DFT results

Q: What does OFR2 give for orthorhombic KSrPdAg intermetallic (No. 38)?
A: The V/N is 29 A^3/atom.

Q: What does HSE06 give for ZnAlBSe4 (I-4)?
A: The V/N is 22 A^3/atom.

Task: estimate the r²SCAN result for cubic Cd3ZnS4 (cadmium zinc sulfide) (No. 215) (pressure: 3 GPa).
Answer: V/N 23 A^3/atom

Q: What does r²SCAN+rVV10 give for monoclinic Ca3MgPSbI2 (No. 6)?
A: The V/N is 31 A^3/atom.

Q: What does HSE06 give for rhombohedral potassium tantalum oxide (No. 148)?
A: The V/N is 15 A^3/atom.
Experiment gives KTaO3 (Pm-3m) a volume of 12.69 Å³/atom (298 K, diffraction).

Q: What does vdW-DF3-opt1 give for rhombohedral SnMoS4 (tin molybdenum sulfide) (No. 160)?
A: The V/N is 20 A^3/atom.

Task: estimate the r²SCAN+SOC result for orthorhombic Pd2B (palladium boride) (No. 58).
Answer: V/N 13 A^3/atom
In experiments on it, the volume is 12.47 Å³/atom (diffraction).

Q: What does LDA give for PtTeSe (P3m1) (remark: doubtful: it relaxed to a cell whose proportions differ from the given one's by over 8%)?
A: The V/N is 21 A^3/atom.

Task: estimate the r²SCAN result for trigonal BeCd2Te3 (beryllium cadmium telluride) (No. 156) (-1.2% (0001) biaxial strain).
Answer: V/N 30 A^3/atom

Task: estimate the PBEsol result for cubic HfSeTe (No. 216).
Answer: V/N 27 A^3/atom

Task: estimate the r²SCAN+rVV10 result for orthorhombic B3PN2 (No. 63).
Answer: V/N 11 A^3/atom

Task: estimate the r²SCAN result for tetragonal ScInAl2N4 (scandium indium aluminum nitride) (No. 115) (+0.8% (001) biaxial strain).
Answer: V/N 13 A^3/atom